DFT results

Cr2OTeCl2 (Pmmn), 1 GPa
functional: DFT-HSE06
maximum site-projected spin moment: 3.553 Bohr magnetons

CaFeSb2O6 (R3)
functional: LDA+U
maximum site-projected spin moment: 3.602 Bohr magnetons

NiCuRb2Cl6 (P-3m1), +2% equibiaxial strain in (0001)
functional: HSE12s
maximum site-projected spin moment: 1.729 Bohr magnetons

Cu2CoGeTe4 (I-42m)
functional: DFT-HSE06
remark: not the ground state
maximum site-projected spin moment: 2.455 Bohr magnetons

alpha-O (C2/m), at 3 GPa
functional: rVV10
maximum site-projected spin moment: 0.646 Bohr magnetons

CrKF6 (R-3), all spins aligned parallel
functional: HISS
maximum site-projected spin moment: 0.856 Bohr magnetons

manganese ditelluride (Cmce), +1.6% equibiaxial strain in (001), other strain components zero
functional: DFT-HSE06
maximum site-projected spin moment: 3.905 Bohr magnetons
experiment: unstrained MnTe2 (Pa-3): ordered moment = 4.28 μB (for Mn, 4 K, neutron diffraction)

MnNiCa3O6 (R-3c)
functional: DFT-r2SCAN
remark: not the ground state
maximum site-projected spin moment: 2.758 Bohr magnetons
experiment: ordered moment = 2.2 μB (for Mn, neutron powder diffraction)

VZrO4 (P2/c), spin-polarized, FM
functional: HLE17
maximum site-projected spin moment: 1.089 Bohr magnetons

CoCdF5 (Immm), ferromagnetic (110) planes stacked antiferromagnetically
functional: DFT-r2SCAN
maximum site-projected spin moment: 3.205 Bohr magnetons
total energy with respect to the ferromagnetically initialised solution: -99.63 meV per Co atom

cubic caesium manganese chloride, +3% equibiaxial strain in (001), other strain components zero
functional: DFT-r2SCAN
maximum site-projected spin moment: 4.388 Bohr magnetons

NiAu6Nb (P4/mmm)
functional: WC
remark: doubtful: a missing or small moment may come from starting with too little spin, or none
maximum site-projected spin moment: 0.000 Bohr magnetons

SnNi4U (F-43m)
functional: PBEsol+SOC
remark: doubtful
maximum site-projected spin moment: 0.011 Bohr magnetons

Ga2Co2S5 (P63/mmc), lattice fixed to that of Fe2Ga2S5
functional: DFT-HSE06
maximum site-projected spin moment: 1.228 Bohr magnetons

PtCuF6 (P-1)
functional: DFT-r2SCAN
maximum site-projected spin moment: 0.782 Bohr magnetons

barium chromate(V) (R-3m), +2.25% equibiaxial strain in (10-10), other strain components zero
functional: DFT-HSE06
maximum site-projected spin moment: 0.773 Bohr magnetons

CaGdIrPt (Amm2)
functional: DFT (LDA)
maximum site-projected spin moment: 6.913 Bohr magnetons

AlCoMn2 (F-43m), +1.5% equibiaxial strain in (110)
functional: DFT-r2SCAN
maximum site-projected spin moment: 3.634 Bohr magnetons
E_strained − E_unstrained: 5.194 meV atom⁻¹
average in-plane normal stress (+ tensile, − compressive): 4.239 GPa

CrSrF6 (Fm-3m)
functional: DFT-r2SCAN
maximum site-projected spin moment: 1.779 Bohr magnetons

potassium ferrate(V) (I4/mmm)
functional: DFT-HSE06
maximum site-projected spin moment: 3.174 Bohr magnetons

TiHf2O5 (Cmc21), 4 GPa
functional: r2SCAN+D3(BJ)
maximum site-projected spin moment: 1.295 Bohr magnetons

GdSH (P4/nmm), at 4 GPa
functional: BEEF-vdW
maximum site-projected spin moment: 6.758 Bohr magnetons

MoRb2F6 (P-3m1)
functional: DFT-HSE06
remark: doubtful: the cells may be in different spin or electronic states, so their differences needn't come from the stated change
maximum site-projected spin moment: 1.737 Bohr magnetons

VMo3S2Se6 (P3m1)
functional: DFT-HSE06
maximum site-projected spin moment: 1.576 Bohr magnetons

NiSr2O2Cl2 (I4/mmm), ferromagnetic (001) planes stacked antiferromagnetically
functional: DFT-HSE06
remark: doubtful: the run may have ended in a false, metastable or unconverged electronic or spin state
maximum site-projected spin moment: 0.002 Bohr magnetons

V2Sc2AsP3O16 (Cm), ferromagnetic (001) planes stacked antiferromagnetically
functional: TASK
maximum site-projected spin moment: 1.988 Bohr magnetons

H4MnO2Cl2 (C2/m)
functional: DFT-r2SCAN
remark: not the ground state
maximum site-projected spin moment: 4.554 Bohr magnetons

WCo2Al (Fm-3m)
functional: DFT-PBEsol
maximum site-projected spin moment: 0.832 Bohr magnetons

CdMnS2 (Cm), +1% biaxial strain in the (100) plane, other dimensions held
functional: SCAN
maximum site-projected spin moment: 4.317 Bohr magnetons

Cr2Mg2O7 (C2/m), all spins aligned parallel
functional: BLYP+U
maximum site-projected spin moment: 1.409 Bohr magnetons

CmS2 (P21/m), -1.6% uniaxial strain along [001]
functional: DFT-HSE06
maximum site-projected spin moment: 6.766 Bohr magnetons

ZnMnIn2F6 (Fm-3m), under uniaxial strain of -3% in the [110] direction, other dimensions fixed
functional: HSEsol
maximum site-projected spin moment: 4.410 Bohr magnetons